- antiperovskite Ni2Fe2N [#123]: r²SCAN formation enthalpy -0.06 eV atom⁻¹
- YAg [#63]: PET-MAD-S 1.6 (machine-learned potential) formation enthalpy -0.32 eV atom⁻¹ [observed: YAg (Pm-3m): formation enthalpy -53.6 kJ/mol]
- Mg5HgO6 [#10]: PBE formation enthalpy -2.21 eV atom⁻¹
- alpha-NiS [P63/mmc]: PW91 (remark: doubtful: it includes the strain energy of another functional's geometry) formation enthalpy -0.28 eV atom⁻¹ [observed: formation enthalpy -92.8 kJ/mol (NiAs type, 298 K)]
- Sc2InN3 [#164]: LDA formation enthalpy -1.52 eV atom⁻¹
- HfTaTi2Si4 [#6]: PBE (remark: doubtful: it includes the strain energy of another functional's geometry) formation enthalpy -0.69 eV atom⁻¹
- Y2Te2S, sheet: r²SCAN (remark: doubtful: it includes the strain energy of another functional's geometry) formation enthalpy -1.79 eV atom⁻¹
- Cu2ClI [#99]: r²SCAN+D4 formation enthalpy -0.42 eV atom⁻¹
- SnGe3S4 [#6]: SevenNet-l3i5 (machine-learned potential) (remark: doubtful: it includes the strain energy of another functional's geometry) formation enthalpy -0.30 eV atom⁻¹
- Sb2POF [P4/nmm]: PBEsol formation enthalpy -0.95 eV atom⁻¹
- TaGe3 [#223]: PET-OMat-S (machine-learned potential) formation enthalpy 0.16 eV atom⁻¹
- Pb2SSe [R-3m]: PBE formation enthalpy -0.56 eV atom⁻¹
- ScBAl2N4 [#111]: PBEsol formation enthalpy -1.17 eV atom⁻¹
- MnNiAlSn [#216]: PW91 (remark: doubtful: it includes the strain energy of another functional's geometry) formation enthalpy 0.15 eV atom⁻¹
- MgB2I8 [#164]: PET-OMat-S+D3(BJ) (machine-learned potential) formation enthalpy -0.40 eV atom⁻¹
- Ga6Al2NP7 [Pm]: PBE+D3(BJ) (remark: doubtful: it includes the strain energy of another functional's geometry) formation enthalpy -0.43 eV atom⁻¹